Calculated properties

cubic ordered Al0.25Ga0.75Sb in P-43m by PBE0 (remark: doubtful: it includes the strain energy of another functional's geometry) -> enthalpy of mixing ΔH_mix from the F-43m end members GaSb and AlSb 0.459 meV/atom
antifluorite Li2Se by GGA-PBE -> static k value 8.2
rhombohedral As2BGa in R3m, Si-for-Ga substitution, 1 in 7 by PET-OMAD-S+D3(BJ) (machine-learned potential) -> substitutional energy 0.28 eV
NiAs-type CuSn, (10-10) surface plane, 7.1 Å film by GGA-PBEsol -> average nearest-neighbor distance ⟨dNN⟩ 2.540 angstrom, extent of the slab's atomic coordinates along the surface normal 5.408 angstrom, closest atom–atom distance 2.475 angstrom
orthorhombic Mo3V in Cmmm, (010) surface plane, 6.6 Å film by GGA-PBE -> WF 4.42 eV
rhombohedral AlH3 in R-3c, (11-20) surface plane, 11.2 Å film by AM05 -> theoretical E_gap 1.47 eV; vs measured: bulk AlH3 (R-3c): optical gap 3.72 eV (powder, UV-vis diffuse reflectance absorption edge)
triclinic B2Mg2O5 in P-1 by GGA-PBE -> theoretical maximum gap around the Fermi energy 5.108 eV, theoretical energy gap between occupied and unoccupied states 5.108 eV
tetragonal Ba2F3N3Zr2 in P-4m2 by GGA-PBE -> lattice constant a 4.279 angstrom, cell parameter along the c axis 8.866 angstrom
tetragonal ordered Ba0.5Sr0.5HfO3 in I-42m by mBJ -> electron band mass 0.69 m₀
trigonal ordered CdS0.5Se0.5 in P3m1, Ga-for-Cd substitution (site 3 of 6), 1 in 18 by PW91 (remark: doubtful: the moment doesn't fit the electron count, so bands are partly filled on this k-mesh) -> net spin magnetisation per cell 0.555 Bohr magnetons, largest atomic spin magnetic moment 0.088 Bohr magnetons
monoclinic InO8Sc3Zn2 in Cm, neutral Zn vacancy (site 1 of 2), 28-atom cell, from the pure elements by r²SCAN (remark: doubtful: it includes the strain energy of another functional's geometry) -> defect formation energy 6.21 eV
zinc-blende GaP in F-43m, (110) surface plane, 3.8 Å film by RPBE (remark: doubtful: it includes the strain energy of another functional's geometry) -> surface energy σ 0.50 J/m²; vs measured: surface energy 1.9 J/m² (zinc-blende, (110) face)